When NaAs4N3O6 (No. 191) is calculated with r2SCAN+D3(BJ), the onset of strong absorption (10 per μm) is 4.257 eV, the reflectance at 589 nm is 11.35 %, the refractive index at 589 nm is 2.016, the extinction coefficient at 589 nm is 0.000, the refractive index at 193 nm is 2.087 and the extinction coefficient at 193 nm is 0.757.
We ran PBEsol on HfZr2Pt4Bi4 (No. 121) and found that its volume is 24.1 Å³/atom.
We ran HSE06 on NbCoNi2Al4 (No. 123) and found that its density of states within about 0.2 eV of the Fermi level is 0.209 states/eV per atom, its spin polarisation near the Fermi level is -6.35 % and its largest spin moment on one atom is 1.785 μB.
We ran HSE12+SOC on LiMg2AlSe4 (No. 82) and found that its calculated smallest direct gap is 3.855 eV, its hole mass (harmonic mean over directions) is 0.658 m_e, its shear modulus (Hill average) is 19.20 GPa, its Young's modulus (Hill average) is 50.55 GPa, its elastic constant C11 is 61.88 GPa and its elastic constant C12 is 39.24 GPa.
When CdCo2AsP (No. 107) is calculated with PBEsol, the calculated band gap is 0.00 eV.
We ran r²SCAN on SnSi5C6 (No. 115) and found that its volume is 11.2 Å³/atom.
When Sc3NbMn4 (No. 47) is calculated with PBEsol, the density is 6.118 g/cm³, the mean distance to the nearest neighbour is 2.634 Å, the lattice constant a is 3.090 Å, the lattice constant b is 4.436 Å, the lattice constant c is 8.860 Å and the mean distance from the Sc site to its first shell of neighbours is 2.863 Å.
We ran HSE06 on ZnLuAlSe4 (I-4) (at 2 GPa) and found that its onset of strong absorption (10 per μm) is 3.553 eV, its reflectance at 589 nm is 25.53 %, its refractive index at 589 nm is 3.043, its extinction coefficient at 589 nm is 0.000, its refractive index at 193 nm is 2.204 and its extinction coefficient at 193 nm is 2.264.
We ran PBEsol on zinc-blende ZnSe (F-43m) and found that its bulk modulus is 65 GPa. As measured, it has a bulk modulus of 64.7 GPa (zincblende, low-temperature limit).
We ran PBE0 on alpha-selenium(IV) oxide and found that its calculated smallest direct gap is 6.056 eV and its median energy of the optical transitions is 9.443 eV.
When MnFe2Co2 (No. 42) is calculated with AM05, the net magnetic moment is 1.92 μB/atom.
When FeSn5 (No. 140) is calculated with r²SCAN, the formation energy is 0.25 eV/atom.
When BeZnSeTe (No. 119) is calculated with PBEsol, the energy relative to the Pmm2 order is 6.219 meV/atom.
When Co2Pt3Ni2 (No. 107) is calculated with SOGGA, the net magnetic moment is 0.85 μB/atom.
When Rb3KCd2Pb2 (No. 6) is calculated with r²SCAN, the volume is 41.9 Å³/atom.
When MgZr2Mo (No. 123) is calculated with r2SCAN+rVV10, the formation energy is -0.01 eV/atom.
When Mo3Al (No. 225) is calculated with HSE06, the calculated band gap is 0.00 eV. Measurements on Mo3Al (Pm-3n) find a band gap of 0 eV (a metal, no gap).
When Zr2TiSnS8 (No. 164) is calculated with r2SCAN+rVV10, the volume is 22.0 Å³/atom.
When LaIrCoO6 (P312) (at 8 GPa) is calculated with HSE06 (remark: doubtful), the calculated band gap is 0.91 eV.
When RbAlAsH (No. 186) (at the lattice parameters of RbAlPH) is calculated with HSEsol, the mean electron effective mass is 0.42 m_e.
When Ga6AlP6As (No. 160) (under 1 GPa) is calculated with r²SCAN, the calculated band gap is 1.54 eV.
When Ba4Sn2Sb5 (P2/m) (on the lattice of Ba4Sn2Bi5) is calculated with PBEsol, the density of states within about 0.4 eV of the Fermi level is 0.475 states/eV per atom.
We ran EV93 on MnFe (No. 187) (P-6m2-type order, 64% pairs of dissimilar atoms) and found that its density of states within about 0.2 eV of the Fermi level is 0.621 states/eV per atom, its spin polarisation near the Fermi level is -23.70 % and its largest spin moment on one atom is 3.540 μB.
When NaCl-type indium(III) arsenide (under 2 GPa) is calculated with LDA, the volume is 21.3 Å³/atom. Experiment gives InAs (F-43m) at ambient pressure a volume of 27.79 Å³/atom (diffraction).
We ran PBEsol on MgCd3Se3Te (Pmm2) (+1% biaxial strain in the (001) plane, other dimensions held) and found that its density of states within about 0.2 eV of the Fermi level is 0.220 states/eV per atom, its energy relative to the unstrained cell is 1.810 meV/atom and its mean in-plane stress, positive in tension is 1.434 GPa.
We ran BEEF-vdW on Ti2Rh (No. 139) and found that its density of states within about 0.2 eV of the Fermi level is 0.513 states/eV per atom and its mean Fermi velocity is 3.877 10⁵ m/s.
We ran OFR2 on Ti8V3CrIr4 (No. 221) and found that its calculated band gap is 0.00 eV.
We ran r²SCAN on NaMnAsO4 (No. 82) (parallel spins) and found that its largest spin moment on one atom is 4.453 μB.
We ran PBEsol+DMFT on Y2FeAu (No. 123) (under biaxial strain of -0.75% in the (001) plane) and found that its largest lasting moment of a d shell in the paramagnet is 0.773 μB, its largest instantaneous moment of a d shell is 1.879 μB and its mass enhancement of the quasiparticles is 1.632.
We ran HSE06 on Ag3NpO4 (No. 69) and found that its net magnetic moment is 0.25 μB/atom.
We ran r²SCAN on FePdSe4 (No. 148) and found that its density is 7.327 g/cm³, its mean distance to the nearest neighbour is 2.420 Å, its lattice constant a is 8.520 Å and its lattice constant c is 20.69 Å.
We ran r2SCAN+rVV10 on VSSe (P63mc) (remark: not the ground state; doubtful) and found that its elastic constant C33 is 47.42 GPa, its elastic constant C44 is 11.76 GPa and its Poisson's ratio (Hill average) is 0.231.